compound & symmetry & system & functional & remark & result & experiment \\
\hline
CdZn3SeTeS2 & Pmm2 & - & PBEsol & without LO-TO splitting & highest zone-center phonon frequency 304 cm⁻¹ & - \\
CaFeOS & P21 & +2.4% biaxial strain in the (100) plane & HISS & - & largest spin moment on one atom 3.392 μB; energy relative to the unstrained cell 9.144 meV/atom; mean in-plane stress, positive in tension 3.353 GPa & - \\
BaMgGe & P4/nmm & - & AM05 & - & volume 28.0 Å³ per atom & volume = 28.42 Å³/atom (diffraction) \\
Au5Pb & R32 & - & EAM (force field) & - & elastic constant C44 14.75 GPa; Poisson's ratio (Hill average) 0.471; longitudinal speed of sound in a polycrystal 2.711 km/s; transverse speed of sound in a polycrystal 0.633 km/s; elastic Debye temperature 80.56 K & - \\
ordered AlP0.5As0.5 & No. 115 & ε_[001] = +1.2%, uniaxial & LDA & - & energy relative to the unstrained cell 0.762 meV/atom; uniaxial stress, positive in tension 0.986 GPa & - \\
CaNi2Ge2 & I4/mmm & - & SevenNet-l3i5 (machine-learned potential) & - & volume 16.8 Å³ per atom & - \\
AlGa2Ge & No. 123 & - & r2SCAN & - & density of states within about 0.2 eV of the Fermi level 0.355 states/eV per atom; Drude plasma energy (mean over directions) 11.50 eV; Drude plasma energy (in the basal plane) 11.14 eV; Drude plasma energy (along c) 12.19 eV; resistivity times mean free path, ρλ (mean over directions) 6.003 10⁻¹⁶ Ω m²; resistivity times mean free path, ρλ (in the basal plane) 6.346 10⁻¹⁶ Ω m² & - \\
ScZn2SbO6 & No. 146 & ε_[0001] = +2.4%, uniaxial & HSE06 & - & theoretical smallest direct gap 4.420 eV & - \\
bismuth oxysulfide & No. 58 & external pressure of 4 GPa & r2SCAN & - & highest zone-centre vibration of the computed cell 552.0 cm⁻¹ & - \\
SnPtO4 & No. 10 & - & PBEsol & - & lattice constant a 4.595 Å; lattice constant b 3.200 Å; lattice constant c 4.672 Å; density 9.134 g/cm³; mean distance to the nearest neighbour 2.008 Å; β of the conventional cell 90.48 ° & - \\
GaSnO3 & No. 162 & - & PET-OMat-S (machine-learned potential) & - & elastic constant C44 25.81 GPa; Poisson's ratio (Hill average) 0.314; longitudinal speed of sound in a polycrystal 5.388 km/s; transverse speed of sound in a polycrystal 2.805 km/s; elastic Debye temperature 376.4 K & - \\
potassium sulfite & No. 164 & - & r2SCAN+D3(BJ) & - & static dielectric constant 6.5 & - \\
ordered Ba0.5Sr0.5ScSe3 & No. 8 & - & optB88-vdW & - & volume 29.3 Å³ per atom & - \\
ordered GaAs0.25P0.25Sb0.5 & No. 82 & uniaxial ε_[100] = +1.5%, ε⊥ = 0 & HSE06 & - & theoretical smallest direct gap 1.087 eV; energy relative to the unstrained cell 1.836 meV/atom; uniaxial stress, positive in tension 1.558 GPa & - \\
Pd6CuAg2Zn3 & No. 2 & - & r2SCAN & - & density 10.49 g/cm³; mean distance to the nearest neighbour 2.609 Å; lattice constant a 5.613 Å; lattice constant b 5.933 Å; lattice constant c 6.109 Å; mean distance from Cu to its 12 nearest neighbours 2.734 Å & - \\
Al2S2BrI & Pmm2 & - & r2SCAN+D3(BJ) & doubtful & hole mass (harmonic mean over directions) 0.485 m_e & - \\